Computed values

CuAlTe2 [Fdd2]
functional: r²SCAN
average volume per atom: 27.4 Å³/atom

orthorhombic Ga$_{3}$Al$_{3}$N$_{5}$P [Pmm2]
functional: r²SCAN
average volume per atom: 12.2 Å³/atom

ZrV2N [Cmmm], at 10 GPa
functional: PBEsol
average volume per atom: 12.4 Å³/atom

HfZr5C3N3 [Cm]
functional: PET-MAD-S 1.6 (machine-learned potential)
average volume per atom: 12.5 Å³/atom

γ-Ba$_{4}$Ta$_{2}$O$_{9}$ [P6$_{3}$/m]
functional: SevenNet-l3i5 (machine-learned potential)
average volume per atom: 18.3 Å³/atom
measured: volume = 17.83 Å³/atom (diffraction)

orthorhombic Sc$_{3}$InAl$_{2}$N$_{6}$ [Amm2], +2.4% uniaxial deformation along [010]
functional: PBEsol
average volume per atom: 10.7 Å³/atom

Nb3Cr8Zn [P3m1]
functional: HISS
average volume per atom: 13.1 Å³/atom

tetragonal NiCoGe [I4mm]
functional: r²SCAN
remark: doubtful
average volume per atom: 11.6 Å³/atom

orthorhombic Zn$_{2}$OCl$_{2}$ [Fddd], +1.5% uniaxial deformation along [001]
functional: MACE-MPA-0+D3(BJ) (machine-learned potential)
average volume per atom: 17.1 Å³/atom

orthorhombic Fe$_{2}$Ni$_{2}$OsIr$_{7}$ [Cmm2]
functional: PET-OMat-S (machine-learned potential)
average volume per atom: 13.5 Å³/atom

trigonal Sr$_{3}$NiBi$_{2}$O$_{9}$ [P$\bar{3}$m1]
functional: HSE06
average volume per atom: 13.6 Å³/atom

tetragonal In$_{4}$GaN$_{5}$ [I$\bar{4}$]
functional: GFN1-xTB (tight binding)
average volume per atom: 16.3 Å³/atom

trigonal ZnHfF$_{6}$ [P$\bar{3}$1c]
functional: SevenNet-0 (machine-learned potential)
average volume per atom: 14.8 Å³/atom

Hf2NbSb [Ama2]
functional: r²SCAN
average volume per atom: 20.3 Å³/atom

tetragonal Pb$_{2}$TiO$_{3}$F$_{2}$ [P4/nmm]
functional: SevenNet-l3i5 (machine-learned potential)
average volume per atom: 14.9 Å³/atom

cubic C$_{6}$N$_{4}$ [P$\bar{4}$3m]
functional: HSE06+D3
average volume per atom: 6.4 Å³/atom

hexagonal CaAs [P$\bar{6}$2m], -0.5% uniaxial deformation along [0001]
functional: PBEsol
average volume per atom: 25.5 Å³/atom
measured: unstrained CaAs (P-62m): volume = 26.39 Å³/atom (diffraction)

CdMnTe2 [Cm]
functional: PBEsol
average volume per atom: 31.4 Å³/atom

MoPt2Co [Cmcm]
functional: MACE-MPA-0 (machine-learned potential)
average volume per atom: 14.1 Å³/atom

tetragonal Ag$_{2}$Cu$_{5}$ [I4/mmm], optimized from an Immm cell
functional: PBEsol
average volume per atom: 12.9 Å³/atom

monoclinic W$_{16}$AgAu [C2/m]
functional: PBEsol
average volume per atom: 15.9 Å³/atom

rhombohedral FeNi$_{2}$Au [R$\bar{3}$m], -1.5% equibiaxial strain in (0001)
functional: CHGNet 0.3.0 (machine-learned potential)
average volume per atom: 13.1 Å³/atom

AlSeCl [Pmmn], at 1 GPa
functional: rev-vdW-DF2
average volume per atom: 21.0 Å³/atom

orthorhombic Au$_{2}$Cu$_{2}$SnBi [Cmcm]
functional: PBEsol
average volume per atom: 18.7 Å³/atom